At the r2SCAN level, Ba2Rh9Cd2In6 [R-3m] shows a net moment of 0.00 μB per atom.

According to r2SCAN, GdTiGe [I4/mmm] has a net moment of 3.01 μB per atom. When GdTiGe (I4/mmm) is measured, the saturation moment per atom is 2.333 μB (polycrystal, 10 K, saturation magnetisation).

According to r2SCAN, tetragonal Fe4Mn2Th5Si6 [#107] has a net moment of 0.00 μB per atom.

According to r2SCAN, cubic ordered Nb3Ga0.5Al0.5 [#200] has a net moment of 0.00 μB per atom.

At the HSE06+D3 level, monoclinic TlAsO2 [#15] shows a net moment of 0.00 μB per atom.

According to r2SCAN+U, monoclinic FeCuLiF6 [#3] has a net moment of 0.44 μB per atom.

At the PBE level, BaHfF6 [Cmme] shows a net moment of 0.00 μB per atom.

According to r2SCAN+rVV10, tetragonal AlTlI4 [#82] has a net moment of 0.00 μB per atom.

At the r2SCAN level, tetragonal FeYC [#139] shows a net moment of 0.00 μB per atom.

According to r2SCAN, orthorhombic dimanganese phosphide (Mn2P) [#62] (remark: the magnetic order is undecided) has a net moment of 1.70 μB per atom.

At the r2SCAN level, tetragonal Ni3Mg4LiO8 [#123] shows a net moment of 0.00 μB per atom.

At the optB86b-vdW level, orthorhombic aluminum oxide chloride (AlOCl) [#59] shows a net moment of 0.00 μB per atom.